monoclinic GaSe (gallium(II) selenide) (space group C2/m) / r²SCAN+rVV10 / bulk elastic modulus 29 GPa [measured: GaSe (P-6m2): bulk modulus = 35.5 GPa (synchrotron X-ray diffraction in a diamond anvil cell)]
rhombohedral ScCuSb (space group R3m) / r2SCAN / G 50 GPa / Young's modulus E 127 GPa
orthorhombic ZrAl2 (zirconium dialuminide) (space group Cmmm), (310) surface plane / r2SCAN / workfunction 4.1 eV
hexagonal AlB2 (aluminium diboride) (space group P6/mmm), face: (0 0 1) / r²SCAN+rVV10, with faces that a learned potential relaxed and DFT didn't / formation energy of a 5 nm nanoparticle from MLIP-relaxed slabs (no DFT relaxation) 0.076 eV atom⁻¹
triclinic Sc4Nb4F27 (space group P-1) / r2SCAN / mass per unit volume 3.67 g/cm3 / E_compound − E_competing phases 29 meV per atom / atomization energy per atom 5.54 eV atom⁻¹
monoclinic Sr2BiI (space group C2/c) / r²SCAN+rVV10 / magnetic moment 0.0 μB/atom
Cu2V2O7 (space group C2) / r²SCAN+U+rVV10 / maximum on-site magnetic moment 0.71 μ_B / magnetization 0.00 T / lowest energy among non-FM spin configurations, referenced to FM -4 meV per magnetic atom [measured: Cu2V2O7 (Fdd2): ordered moment = 0.84 μB (for Cu, 5 K, neutron powder diffraction)]
NaCa4GaAs2Te3 (space group P21/c) / r²SCAN+rVV10 / magnetic moment 0.0 μB/atom